Simulation summary

Compound	Space group	measured	Functional	Result
post-perovskite CaPtO<sub>3</sub>	-	a = 3.126, b = 9.92, c = 7.351 Å (diffraction, on the paper's own axes)	rev-vdW-DF2	lattice constant a 3.161 Å; lattice constant b 9.874 Å; lattice constant c 7.374 Å
zircon lutetium orthovanadate	-	-	optB86b-vdW	formation energy -3.2 eV per atom
ceria (cerium dioxide)	-	zone-centre TO phonon = 275 cm⁻¹ (F1u mode)	optB88-vdW	TO phonon at Γ 270 cm⁻¹
B20 RuGe	P213	band gap = 0.15 eV (B20 cubic, ceramic, electrical resistivity)	r2SCAN0	calculated least direct gap 1.52 eV